DFT results

Formula & Space group & Case & Functional & Remark & Bulk modulus B0 [GPa] & observed \\
\hline
ordered In0.4Ga0.6P & R3m, no. 160 & - & MACE-MPA-0 (machine-learned potential) & - & 72 & - \\
cubic SrZrO3 & Pm-3m & - & DFT-PBE & - & 152 & SrZrO3 (Pnma): bulk modulus = 157 GPa (powder, quoted from McKnight et al. and Knight and Bull) \\
ordered Sn0.25Ge0.5Si0.25O2 & Immm, no. 71 & - & rigid-ion Morse (force field) & - & 259 & - \\
marcasite-type RuAs2 & Pnnm & - & DFT-PBE & - & 150 & - \\
Al4NiCoRu2 & R-3m, no. 166 & - & PET-OMat-S (machine-learned potential) & - & 185 & - \\
GaAgCd4O6 & P2/m, no. 10 & - & MACE-MPA-0 (machine-learned potential) & - & 94 & - \\
Fe4N & Pm-3m & - & DFT (LDA) & - & 276 & bulk modulus = 155 GPa (high-pressure X-ray diffraction at room temperature) \\
hexagonal diamond silicon & - & - & PET-MAD-S 1.6 (machine-learned potential) & - & 87 & Si (cubic diamond, Fd-3m): bulk modulus = 98 GPa (298 K) \\
GaAl3O6 & R-3 & - & MACE-MPA-0+D3(BJ) (machine-learned potential) & - & 187 & - \\
elpasolite cesium sodium indium chloride & - & - & DFT (r2SCAN) & - & 23 & - \\
cubic SrTiO3 & Pm-3m & - & DFT-PBEsol & - & 185 & bulk modulus = 174.1 GPa (perovskite, cubic, 298 K, adiabatic, from single-crystal elastic constants, ultrasonic pulse) \\
Nb3W3Co6Ni & Cm & - & PET-OMat-S (machine-learned potential) & - & 224 & - \\
AlInO3 & R3c, no. 161 & - & SevenNet-l3i5 (machine-learned potential) & - & 167 & - \\
W3NbTa4C4 & Pm, no. 6 & - & MACE-MPA-0 (machine-learned potential) & - & 293 & - \\
InAgK2Br6 & Fm-3m, no. 225 & - & DFT-PBEsol & - & 28 & - \\
NaKH2S2 & Pccm & - & PET-OMat-S (machine-learned potential) & doubtful: it relaxed to a cell whose proportions differ from the given one's by over 8% & 11 & - \\
cinnabar-type mercury telluride & - & - & DFT-PBEsol & - & 32 & HgTe (zincblende, F-43m): bulk modulus = 42.3 GPa \\
AlAgPtRu & F-43m, no. 216 & - & PET-OMat-S (machine-learned potential) & - & 176 & - \\
rock-salt lead sulfide & - & - & DFT (r2SCAN) & - & 58 & bulk modulus = 52.9 GPa \\
Hg2SSe & P-4m2 & on the lattice of Cd2SSe & DFT-PBEsol & - & 67 & - \\
CuNiAl & Pmmm & - & DFT-PBEsol & - & 129 & - \\
Ga2AlAs3 & Cc & - & PET-OMAD-S (machine-learned potential) & - & 65 & - \\
TaScBa2O6 & P4/mmm, no. 123 & - & AM05 & - & 159 & - \\
PdRhMn2 & P4/mmm, no. 123 & - & PET-OMat-S (machine-learned potential) & not the ground state & 127 & - \\
HgCd2BeSe4 & Pm, no. 6 & - & PET-OMAD-S (machine-learned potential) & - & 55 & - \\
ordered In0.75Al0.25N & R3m, no. 160 & constrained to the In3GaN4 lattice & CHGNet 0.3.0 (machine-learned potential) & - & 115 & - \\
In2NiCo & P4/mmm, no. 123 & - & DFT-PBEsol & - & 143 & - \\
ordered Sc0.4In0.4Al0.2N & R3m, no. 160 & - & PET-OMat-S+D3(BJ) (machine-learned potential) & - & 196 & - \\
ordered AgInSe0.5Te1.5 & Pm, no. 6 & Pm atomic arrangement with 58% mixed pairs & PET-MAD-S 1.6 (machine-learned potential) & - & 41 & - \\
α-Ti & P63/mmc & - & PET-OMat-S (machine-learned potential) & - & 108 & bulk modulus = 107.3 GPa (hcp, single crystal, 298 K, adiabatic) \\
Al2SiO5 & Cmcm, no. 63 & - & DFT-PBEsol & - & 222 & Al2SiO5 (phase not stated): bulk modulus = 156 GPa \\
RuZrSi2 & Pmc21, no. 26 & - & PET-MAD-S 1.6 (machine-learned potential) & - & 147 & - \\